tetragonal HfZrO<sub>4</sub> in I4<sub>1</sub>/a, no. 88 / HSE06@PBE / calculated band gap: 6.28 eV
beta-Si<sub>3</sub>N<sub>4</sub>, -0.5% [0001] uniaxial strain / DFT (r2SCAN) / energy relative to the unstrained cell: 0.460 meV/atom / uniaxial stress, positive in tension: -2.702 GPa
rhombohedral Zn<sub>5</sub>Se<sub>2</sub>Te<sub>3</sub> in R3m, no. 160, -1.2% isotropic strain within the (0001) plane / DFT-PBEsol / lattice constant a: 4.127 Å / lattice constant c: 51.42 Å / density: 5.698 g/cm³ / mean distance to the nearest neighbour: 2.515 Å / shortest distance from Te to its first shell of neighbours: 2.576 Å / longest distance from Te to its first shell of neighbours: 2.625 Å
zinc-blende InP in F-43m, no. 216, -3% isotropic strain within the (001) plane / DFT-PBE / calculated band gap: 0.47 eV; vs observed: unstrained InP (zinc-blende, F-43m): band gap = 1.29 eV
trigonal NbTaS<sub>2</sub>Se<sub>2</sub> in P3m1, no. 156, -1.5% isotropic strain within the (0001) plane / DFT (r2SCAN) / calculated band gap: 0.00 eV
InGaSTe2, sheet / DFT-PBEsol (remark: without LO-TO splitting) / top optical phonon: 274 cm-1
HfZrSnS6 in P3m1 / HSE06@PBE / calculated band gap: 1.73 eV
Ta4NiAl11 in C222, -2% biaxial strain in the (001) plane / DFT (LDA) / density of states within about 0.4 eV of the Fermi level: 0.376 states/eV per atom / energy relative to the unstrained cell: 14.71 meV/atom / mean in-plane stress, positive in tension: -8.066 GPa
orthorhombic Ag<sub>6</sub>GaSn in Pmm2, no. 25, +3% isotropic strain within the (001) plane / DFT-PBEsol / density of states within about 0.2 eV of the Fermi level: 0.288 states/eV per atom / mean in-plane stress, positive in tension: 3.490 GPa
Pb2ZrTiO6 in P4/mmm / r2SCAN+rVV10 (remark: doubtful: it includes the strain energy of another functional's geometry) / energy of formation: -2.69 eV/atom
monoclinic BaPI in Cc, no. 9, +2.4% isotropic strain within the (010) plane / PW91 / volume: 37.7 Å³/atom
trigonal InGaSbAs<sub>3</sub> in P3m1, no. 156 / HSE03 / calculated band gap: 0.00 eV
MnFe3Ni4 in P2/m / DFT-PBEsol / shortest distance from Mn to its first shell of neighbours: 2.462 Å / longest distance from Mn to its first shell of neighbours: 2.487 Å
HfSTe, sheet, +2.4% biaxial strain in its plane / DFT-PBE (remark: without LO-TO splitting) / top optical phonon: 269 cm-1
Hf2N in P42/mnm, +1.2% biaxial strain in the (001) plane / DFT-PBEsol / volume: 15.3 Å³/atom
monoclinic Hf<sub>3</sub>TiN<sub>4</sub> in C2/m, no. 12, biaxially strained by +1.5% in the (010) plane, cell otherwise fixed / DFT-PBEsol / density of states within about 0.2 eV of the Fermi level: 0.382 states/eV per atom
rhombohedral Ti<sub>2</sub>O<sub>3</sub> in R-3c, no. 167, at the lattice parameters of In<sub>2</sub>O<sub>3</sub> / DFT-PBEsol / mean distance to the nearest neighbour: 2.039 Å / mean distance from the Ti site to its 6 nearest neighbours: 2.159 Å
monoclinic Mg<sub>2</sub>HfSiO<sub>6</sub> in Cc, no. 9 / HSE06@PBE / calculated band gap: 6.42 eV
cubic Sr<sub>2</sub>PbMoO<sub>6</sub> in Fm-3m, no. 225, at p = 4.5 GPa / DFT (r2SCAN) / calculated smallest direct gap: 0.480 eV
rhombohedral TaSiC<sub>2</sub> in R3m, no. 160, at the lattice parameters of TiSiC<sub>2</sub> / DFT (LDA) / density of states within about 0.2 eV of the Fermi level: 0.364 states/eV per atom / mean Fermi velocity: 3.963 10⁵ m/s
CuInS2 in P63/mmc / hybrid DFT (HSE06) / calculated band gap: 2.08 eV; vs observed: CuInS2 (chalcopyrite, I-42d): band gap = 1.53 eV (single crystal, 300 K, spectroscopic ellipsometry)
tetragonal Ba<sub>2</sub>ZrTiO<sub>6</sub> in P4/mmm, no. 123, +1.5% isotropic strain within the (001) plane / DFT-PBE / strain normal to the (001) plane: -0.892 %
trigonal HfSnSSe<sub>3</sub> in P3m1, no. 156 / DFT-PBEsol / mean electron mass: 0.38 m_e
tetragonal Mn<sub>3</sub>O<sub>4</sub> in I4<sub>1</sub>/amd, no. 141 / DFT-PBEsol (remark: not the ground state) / lattice constant a: 5.755 Å / lattice constant c: 9.360 Å / density: 4.903 g/cm³ / mean distance to the nearest neighbour: 1.942 Å / shortest distance from O to its first shell of neighbours: 1.931 Å / longest distance from O to its first shell of neighbours: 2.003 Å; vs observed: a = 5.75, c = 9.42 Å (tetragonal), density = 4.8 g/cm³ (hausmannite)
Cd2ZnTe3 in P3m1, -2.4% biaxial strain in the (0001) plane / DFT-PBE / energy relative to the unstrained cell: 9.401 meV/atom / mean in-plane stress, positive in tension: -1.780 GPa
VSnS4 in C2/m / PBE+D3(BJ) / density: 4.225 g/cm³ / mean distance to the nearest neighbour: 2.407 Å / lattice constant a: 12.49 Å / lattice constant b: 3.448 Å / lattice constant c: 6.263 Å / β of the conventional cell: 119.8 °
HfO<sub>2</sub>, ultrathin sheet / HSE06@PBE / calculated smallest direct gap: 5.169 eV
monoclinic Sn<sub>2</sub>PtS<sub>5</sub>Se in Cm, no. 8, +2% isotropic strain within the (100) plane / PBE+D3(BJ) / lattice constant a: 18.79 Å / lattice constant b: 3.751 Å / lattice constant c: 5.657 Å / density: 5.595 g/cm³ / mean distance to the nearest neighbour: 2.475 Å / shortest distance from S to its first shell of neighbours: 2.388 Å
rhombohedral Ti<sub>4</sub>C<sub>3</sub>N in R-3m, no. 166, +1.5% isotropic strain within the (0001) plane / GFN1-xTB (tight binding) / volume: 9.8 Å³/atom
rhombohedral Pb<sub>4</sub>S<sub>3</sub>Se in R-3m, no. 166 / PBE0 / calculated band gap: 1.24 eV
orthorhombic WMoIrAg in Pmm2, no. 25, -0.8% [100] uniaxial strain / DFT (LDA) / lattice constant a: 2.716 Å / lattice constant b: 4.453 Å / lattice constant c: 4.902 Å / density: 16.24 g/cm³ / mean distance to the nearest neighbour: 2.716 Å / shortest distance from Mo to its first shell of neighbours: 2.716 Å
orthorhombic BaSrZr<sub>2</sub>O<sub>6</sub> in Amm2, no. 38 / rigid-ion Morse (force field) (remark: doubtful) / bulk modulus: 181 GPa